triclinic Er₈MnAl₇O₂₄ (P1̄); r2SCAN0; mean atomic volume: 10.0 Å³/atom
orthorhombic Co₃NiPt₅ (Imm2); r²SCAN; mean atomic volume: 13.6 Å³/atom
KNaNbSbO6 (R3); r²SCAN; mean atomic volume: 12.3 Å³/atom
orthorhombic YZr₂N (Cmmm); r²SCAN; mean atomic volume: 19.9 Å³/atom
tetragonal MgCd₂ZnTe₄ (I4̄); r²SCAN; mean atomic volume: 33.1 Å³/atom
triclinic Bi₂Mg₁₆Cd₇Te₂₃ (P1); HSEsol; mean atomic volume: 33.9 Å³/atom
rhombohedral HgNb₂S₄ (R3̄m); r2SCAN+rVV10; mean atomic volume: 20.4 Å³/atom
orthorhombic WMoSe₂S₂ (Pmma); r2SCAN+rVV10; mean atomic volume: 19.4 Å³/atom
trigonal YBi₂I₃ (P31m); r2SCAN+rVV10; mean atomic volume: 50.2 Å³/atom
BiOsSe (P21/c); r²SCAN; mean atomic volume: 21.4 Å³/atom
HgAl2S4 (Fd-3m); r2SCAN+rVV10; mean atomic volume: 19.4 Å³/atom [experiment: HgAl2S4 (I-4): volume = 22.07 Å³/atom (diffraction)]
hexagonal Pt₃B (P6₃22); r²SCAN; mean atomic volume: 13.7 Å³/atom
tetragonal Li₈MgNi (P4mm); r²SCAN; mean atomic volume: 19.0 Å³/atom
orthorhombic Sc₃BO₆ (Pnma); r²SCAN; mean atomic volume: 10.8 Å³/atom
Cs8Zr4Ti6Ge6O35Te (P1); r²SCAN; mean atomic volume: 17.8 Å³/atom
Ni38TeO40 (Cm); r2SCAN+U; mean atomic volume: 9.4 Å³/atom
triclinic K₈Sr₈PbSn₇HCl₃₈F (P1); r2SCAN+rVV10; mean atomic volume: 26.3 Å³/atom
rhombohedral Y₃O₄ (R3̄m); r²SCAN; mean atomic volume: 13.8 Å³/atom
Bi2Be3S6 (I-43m); r2SCAN+rVV10; mean atomic volume: 21.7 Å³/atom
Co2Cr3O12 (P213); r²SCAN; mean atomic volume: 13.9 Å³/atom
orthorhombic BaPdCu (Imma); r2SCAN+rVV10; mean atomic volume: 20.6 Å³/atom
tetragonal BaHf₁₂Se₈ (P4/mmm); r²SCAN; mean atomic volume: 25.0 Å³/atom
BeB144O23 (Cm); r²SCAN; mean atomic volume: 7.3 Å³/atom
monoclinic Ca₁₀CoCr₉O₃₈(O₂) (C2); r2SCAN+U; mean atomic volume: 13.7 Å³/atom
SrCa3CdO5 (Immm); r²SCAN; mean atomic volume: 15.0 Å³/atom
CrB-type ThCo; r²SCAN; mean atomic volume: 20.4 Å³/atom [experiment: volume = 21.16 Å³/atom (diffraction)]
hexagonal ZnSi₂CN₂ (P6₃mc); r2SCAN+rVV10; mean atomic volume: 10.3 Å³/atom
cubic monocalcium silicate perovskite; PBEsol; mean atomic volume: 9.1 Å³/atom [experiment: CaSiO3 (P-1): volume = 12.56 Å³/atom (diffraction)]
triclinic Rb₄La₄Ta₆ReSbO₂₈ (P1); r2SCANh; mean atomic volume: 15.2 Å³/atom
cubic FeNi₂₄Ga₄Ge₃ (Pm3̄m); r²SCAN; mean atomic volume: 11.0 Å³/atom
monoclinic Ba₃CaMgSi₂N₆ (Cc); r²SCAN; mean atomic volume: 16.7 Å³/atom
monoclinic Tl₂Ge₂O₅ (C2); HSEsol; mean atomic volume: 18.6 Å³/atom